La2SrO4 [Pnma] | r²SCAN | mean atomic volume: 16.7 Å3/atom
RuZr5Sb2 [Pbcn] | PBEsol | mean atomic volume: 20.9 Å3/atom
Ga9Rh3Ca2 [C2/c] | r²SCAN | mean atomic volume: 16.8 Å3/atom
TiCaTeO6 [P312] | r2SCANh | mean atomic volume: 12.7 Å3/atom
Zr3MgN [Pm-3m] | revTPSS | mean atomic volume: 18.3 Å3/atom
HfAsS [Immm] | r²SCAN | mean atomic volume: 18.9 Å3/atom
Pd2SnSb [P-6m2] | r²SCAN | mean atomic volume: 20.3 Å3/atom
V4Nb4MnBa7O24 [C2] | HSE06 | mean atomic volume: 13.1 Å3/atom
BiIn2As [I-42d] | PBEsol | mean atomic volume: 32.7 Å3/atom
α-Zn3(PO4)2 [C2/c] | r²SCAN | mean atomic volume: 12.9 Å3/atom; vs experimental value: volume = 12.80 Å³/atom (diffraction)
Cd3SeS2 [Fdd2] | r2SCAN+rVV10 | mean atomic volume: 26.1 Å3/atom
Be2ZnSe3 [Fdd2] | r2SCAN+rVV10 | mean atomic volume: 18.8 Å3/atom
FeOCl-type TiNI | r2SCAN+rVV10 | mean atomic volume: 20.8 Å3/atom; vs experimental value: volume = 20.68 Å³/atom (diffraction)
Ru2MgGd3 [P4/mmm] | r²SCAN | mean atomic volume: 23.1 Å3/atom
Ni2Lu7Te2 [Imm2] | r²SCAN | mean atomic volume: 24.3 Å3/atom; vs experimental value: volume = 24.54 Å³/atom (diffraction)
In4S5 [C2/m] | r²SCAN | mean atomic volume: 24.3 Å3/atom
Er2NpO6 [P42/mnm] | r2SCAN+U | mean atomic volume: 14.3 Å3/atom
GeTe3 [P1] | r2SCAN+rVV10 | mean atomic volume: 31.1 Å3/atom
In3Se2S2 [C2/m] | r2SCAN+rVV10 | mean atomic volume: 24.6 Å3/atom
V5GaC2 [P63/mmc] | r²SCAN | mean atomic volume: 11.7 Å3/atom
WCoPb2O6 [C2/m] | r2SCAN+rVV10 | mean atomic volume: 12.6 Å3/atom
Zr48TiSi15 [P1] | r²SCAN | mean atomic volume: 20.8 Å3/atom
AlSiO3 [P-31m] | r2SCAN+rVV10 | mean atomic volume: 10.7 Å3/atom
ThSi [Pnma] | r2SCAN+rVV10 | mean atomic volume: 24.2 Å3/atom; vs experimental value: volume = 24.08 Å³/atom (diffraction)